We ran HSE06+D3 on claudetite (As2O3) and found that its electronic permittivity is 3.63, its lowest optical vibration at Γ is 30 cm⁻¹, its highest vibration at Γ, with the longitudinal shift is 896 cm⁻¹ and its birefringence within the layers is 0.112.
When Sc2Pr2SrO7 [I4/mmm, tetragonal] is calculated with HSE06 (remark: 4f levels left out), the calculated band gap is 5.07 eV.
We ran r2SCAN on ReBa3N4I [I4/mcm, tetragonal] and found that its volume is 23.1 Å³/atom.
We ran r2SCAN, harmonic on CsCl-type ThTe and found that its lowest optical phonon at Γ (negative if imaginary) by r2SCAN is 113 cm⁻¹, its highest phonon at Γ without the LO shift by r2SCAN is 113 cm⁻¹, its lowest phonon among the waves that double the cell (negative if imaginary) by r2SCAN is 74 cm⁻¹, its most imaginary phonon (negative, or 0 if there is none) by r2SCAN is 0 cm⁻¹, its top of the phonon spectrum by r2SCAN is 128 cm⁻¹ and its mean phonon frequency by r2SCAN is 99 cm⁻¹.
When cubic CsClO4 [F-43m] is calculated with r2SCAN, the calculated band gap is 6.31 eV.
When Al4Hg5Ag2Se12 [P21, monoclinic] is calculated with HSE06, the calculated least direct gap is 1.41 eV.
We ran r2SCAN on BaCdSnAs [P4/nmm] and found that its formation energy is -0.66 eV/atom.
We ran r2SCAN on Cu2Ni2Sc [I4/mmm, tetragonal] and found that its formation energy is -0.14 eV/atom.
When ZnCN2 [C2/c, monoclinic] is calculated with r2SCAN, the magnetic moment is 0.00 μB/atom.
We ran r2SCAN, from the optical spectrum on AlCu2Mg [P63/mmc, hexagonal] and found that its plasma energy of the free electrons is 7.31 eV.
When tetragonal BiOBr [P4/nmm, tetragonal] is calculated with r2SCAN+rVV10, the lowest optical vibration at Γ is 62 cm⁻¹, the highest vibration at Γ, with the longitudinal shift is 526 cm⁻¹ and the mean frequency of the polar vibrations is 68 cm⁻¹.
We ran DD-r2SCANH with spin-orbit coupling on NbK2O3Cl [Aem2, orthorhombic] and found that its calculated band gap is 4.72 eV.
We ran r2SCAN, initial state alone on Tl9Te7 [I4/m, tetragonal] (element: Te) and found that its mean initial-state estimate of the Te 3d5/2 binding energy is 572.08 eV and its range of the initial-state estimates of Te 3d5/2 over the sites is 1.56 eV.
As measured, Mg2Yb (P63/mmc) has a volume of 28.33 Å³/atom (diffraction). We ran r2SCAN on Mg2Yb [Fd-3m, cubic] and found that its volume is 26.8 Å³/atom.
Measurements on InBr (Cmcm) find a band gap of 2.13 eV (an indirect exciton gap, at 2 K, by wavelength-modulated absorption, on a single crystal). We ran HSE06+D3 on InBr [Fm-3m] and found that its calculated band gap is 2.00 eV.
We ran r2SCAN on SrBaNF [R3m, rhombohedral] and found that its volume is 20.8 Å³/atom.
When OsWTa2 [P4/mmm, tetragonal] is calculated with r2SCAN, the density is 18.66 g/cm³, the energy above competing phases is 28 meV/atom, the cohesive energy is 8.32 eV/atom and the states at Fermi level is 0.30 per eV per atom.
We ran r2SCAN on K3AsS4 [R3c, rhombohedral] and found that its density is 2.36 g/cm³, its energy above competing phases is 14 meV/atom and its cohesive energy is 3.19 eV/atom.
When LiCaCd2 [Fm-3m] is calculated with PBEsol, the density is 4.90 g/cm³ and the states at Fermi level is 0.62 per eV per atom.
When Sn2P2Se6 [R-3, rhombohedral] is calculated with r2SCAN+rVV10, the magnetic moment is 0.00 μB/atom.
When Na3TmHg2Pb2 [Pn-3m] is calculated with PBEsol, at 300 K with vibrations, the volume at 300 K with vibrations by PBEsol is 25.16 Å³ per atom.
We ran PBEsol, quasi-harmonic to first order on Ni2Pa [Fd-3m, cubic] and found that its mean linear thermal expansion at 300 K by PBEsol is 12.9 10⁻⁶/K, its mean linear thermal expansion from 300 to 1000 K by PBEsol is 13.6 10⁻⁶/K, its mean Grüneisen parameter at 300 K by PBEsol is 2.40 and its thermal pressure coefficient at 300 K by PBEsol is 6.85 MPa/K.
We ran r2SCAN+rVV10 on NiY2Sb2 [P-4m2, tetragonal] and found that its formation energy is -1.14 eV/atom.
We ran r2SCAN on CoMoN2 [P63/mmc] (no spin) and found that its formation energy is -0.24 eV/atom.